First-principles data

With DFT (LDA), we obtain for a SnSi₃(100) slab (P2/m) (17.1 Å film, hydrogen-capped) a valence band maximum below the vacuum level of 4.5 eV.
Calculations on an isolated sheet of ReSSe (P3̄m1) (4 layers) with PBE+D3(BJ) yield a density of electronic states g(E) within roughly 0.2 eV on either side of the Fermi level of 0.663 states/eV per atom.
With RPBE, we obtain for the (101) surface of W2Ni (I4/mmm) (8.9 Å film) a surface formation energy of 2.6 J m⁻².
Calculations on a Cs-for-K substitution in potassium hexafluorobismuthate (Ia3̄) (1 in 4) with DFT (PBE) yield a ΔE_sub of -0.1 eV.
With DFT (PBE), we obtain for PtSeTe (P3m1) a lattice parameter a of 3.955 angstrom and a c-axis length of 5.234 angstrom.
With r2SCAN+D3(BJ)-ATM, we obtain for a Ta-for-Zr substitution in BaSrZr₂O₆ (I4̄2m) (1 in 8) (remark: doubtful) a cell spin magnetic moment of 0.259 μ_B and a maximum site-projected spin moment of 0.037 μ_B.
With WC, we obtain for a calcium hydride(110) slab (Fm3̄m) (5.7 Å film) a theoretical electronic band gap of 1.3 eV.
With optB88-vdW, we obtain for a cesium triiodide(001) slab (Pnma) (10.1 Å film) a CBM depth below vacuum of 4.6 eV.
Calculations on an isolated sheet of copper monoselenide (P4/nmm) (1 layer) with DFT (PBE) yield a work function of 5.6 eV.
Calculations on a tetragonal barium plumbate(100) slab (9.0 Å film) with DFT (PBEsol) yield a valence band maximum below the vacuum level of 6.0 eV.
With PET-OMAD-S (machine-learned potential), we obtain for Pb4SnSeTe4 (R3m) a Hill-averaged shear modulus G_H of 20.35 GPa, an aggregate Young's modulus Y (VRH) of 52.64 GPa, a stiffness matrix element C11 of 70.19 GPa, a stiffness matrix element C12 of 22.46 GPa, a stiffness matrix element C13 of 36.11 GPa and a stiffness matrix element C33 of 52.45 GPa.
Calculations on zinc-blende gallium(III) arsenide with DFT (PBE) yield an atomic volume of 24 Å³/atom. Experiment gives it a volume of 22.59 Å³/atom (diffraction).